Calculated properties

We ran PBEsol on a neutral silicon antisite on the phosphorus site in La6SiP2S3 (space group No. 12) (36-atom cell, from the pure elements) (remark: doubtful: it relaxed to a cell whose proportions differ from the given one's by over 8%) and found that its E_f is 2.19 eV. When silver substituting for gold in AuRhFe2 (space group No. 123) (1 in 8) is calculated with PBEsol, the N(E) within ~0.4 eV of EF is 0.833 states/eV per atom, the spin polarization near the Fermi level is -31.71 %, the cell spin magnetic moment is 52.75 Bohr magnetons and the maximum atom-resolved spin moment is 2.921 Bohr magnetons. When a neutral Na vacancy in Na2Ga2SSe3 (space group C2) (48-atom cell, from the pure elements) is calculated with PET-OMat-S+D3(BJ) (machine-learned potential), the E_f is 2.23 eV. When the neutral nickel vacancy (next to 8 Ni and 4 Ta) in InNi6Ta (space group No. 123) (32-atom cell, from the pure elements) is calculated with PBEsol, the E_f is 2.28 eV. When Ga3AuSc4 (space group No. 123) is calculated with SevenNet-l3i5 (machine-learned potential), the elastic stiffness c44 is 26.48 GPa, the Poisson's ratio (Voigt–Reuss–Hill average) is 0.423, the longitudinal sound velocity vl (polycrystalline) is 3.932 km s⁻¹, the transverse wave speed cT in a polycrystalline solid is 1.435 km s⁻¹ and the Debye temperature from elastic wave velocities is 180.9 K. We ran HISS on CdZn23S4Se20 (space group No. 146) and found that its computed width of the largest electronic gap close to EF is 2.869 eV and its computed electronic gap between occupied and empty levels is 2.869 eV. When Nb2Cu3O8 (space group No. 2) is calculated with HSE06 (remark: not the ground state), the computed band gap Eg is 2.92 eV. In the lab, Nb2Cu3O8 (P-1) shows a band gap of 2.5 eV (film, 145 nm, 295 K, UV-vis absorption edge). When zinc substituting for chromium (4-fold site) in Cr5CuSe8 (space group No. 119) (1 in 10) is calculated with MGGAC, the N(E) within ~0.4 eV of EF is 0.263 states/eV per atom, the spin polarization near the Fermi level is 66.09 %, the cell spin magnetic moment is 26.03 Bohr magnetons and the maximum atom-resolved spin moment is 3.401 Bohr magnetons.